baddeleyite-type TiO2 [P2_1/c] | HSE | calculated band gap 3.77 eV [measured: TiO2 (anatase, I41/amd): band gap = 3.2 eV]
ZrZnTl2S4 [C2/m], +1% biaxial strain parallel to (001) | GGA-PBE | lattice constant a 15.18 Å | lattice constant b 3.750 Å | lattice constant c 6.785 Å | density 5.999 g/cm³ | mean distance to the nearest neighbour 2.658 Å | shortest distance from Tl to its first shell of neighbours 3.006 Å
Bi2In3Ag3 [Pm], at 6 GPa | SCAN | density of states within about 0.2 eV of the Fermi level 0.342 states/eV per atom
GeSi7 [R3m], -1.5% biaxial strain parallel to (0001) | DFT-LDA | strain normal to the (0001) plane 0.693 %
hexagonal ZnTe [P6_3mc] | CHGNet 0.3.0 (machine-learned potential) | elastic constant C44 1.13 GPa | Poisson's ratio (Hill average) 0.470 | longitudinal speed of sound in a polycrystal 3.369 km/s | transverse speed of sound in a polycrystal 0.796 km/s | elastic Debye temperature 87.49 K [measured: ZnTe (F-43m): Poisson's ratio = 0.3, longitudinal speed of sound = 3.8 km/s (298 K), Debye temperature = 223.2 K (0 K value from elastic constants)]
wurtzite MgTe [P63mc] | GGA-PBEsol | volume 33.3 Å³ per atom [measured: volume = 32.42 Å³/atom (diffraction)]
AlN, sheet, +0.8% biaxial strain in its plane | HSE | ionization potential 6.12 eV
In2Sc3N5 [I4/mmm], +0.5% biaxial strain parallel to (001) | r2SCAN+D3(BJ) | lowest optical phonon at the zone centre (negative if imaginary) 112.6 cm⁻¹
Al3YLa2O9 [Cmmm], at 6 GPa | PBE0@PBE | calculated smallest direct gap 6.012 eV
VCaBaO4 [I4mm] | GGA-PBEsol | net moment 0.12 μB per atom
KF [Fm-3m], uniaxial strain ε = +2% along [001] | revPBE+D3(BJ) | volume 19.6 Å³ per atom [measured: unstrained KF (Fm-3m): volume = 19.11 Å³/atom (diffraction)]
Ir2Ag3LiO6 [C2/m] | MACE-MPA-0 (machine-learned potential) | volume 13.1 Å³ per atom [measured: volume = 12.60 Å³/atom (298 K, diffraction)]
SnZnS2 [Imma] | optB88-vdW (remark: doubtful: the gap is so narrow that the bands may be crossed or inverted) | calculated band gap 0.10 eV
ZnMgO2 [Cm], +1.5% strain along [100], no Poisson relaxation | PBE0@PBE | calculated band gap 4.27 eV [measured: Mg0.5Zn0.5O (alloy): band gap = 4.5 eV (film, metastable solid solution)]
CoAlO3 [R-3], at 9 GPa | GGA-PBEsol | lowest optical phonon at the zone centre (negative if imaginary) 317.8 cm⁻¹
SnMg2SiO6 [R3], same cell size and shape as Mg2SnGeO6 | GGA-PBEsol | calculated smallest direct gap 3.358 eV
AlScO3 [R3c] | DFT-LDA | bulk modulus 196 GPa [measured: AlScO3 (Pnma): bulk modulus = 218 GPa (isothermal equation of state from diffraction to 5.2 GPa)]
HfSi3O8 [P-4m2] | r²SCAN | density 2.747 g/cm³ | mean distance to the nearest neighbour 1.636 Å | lattice constant a 5.455 Å | lattice constant c 7.938 Å | mean distance from the Hf site to its 4 nearest neighbours 1.915 Å
Cu2Ru [Fm-3m] | GGA-PBEsol (remark: doubtful: it includes the strain energy of another functional's geometry) | energy of formation 1.01 eV per atom
FeNiO2 [C2/m], -0.5% uniaxial strain along [010] | GGA-PBEsol | volume 9.1 Å³ per atom
L12 FePd3 | GGA-PBEsol | net moment 1.08 μB per atom [measured: net moment = 1.1 μB/atom (reduced to 0 K, by magnetic induction measurements)]
Mo4SSeTe6, sheet | vdW-DF-cx (remark: doubtful) | work function 4.92 eV
NiCl2 [P-3m1], at 3 GPa | DFT-LDA (remark: doubtful: it includes the strain energy of another functional's geometry) | enthalpy relative to the R-3m structure -1.54 meV/atom
MoW2Si6 [C222], uniaxial strain ε = -1.5% along [100] | GGA-PBEsol | energy relative to the unstrained cell 3.955 meV/atom | uniaxial stress, positive in tension -6.367 GPa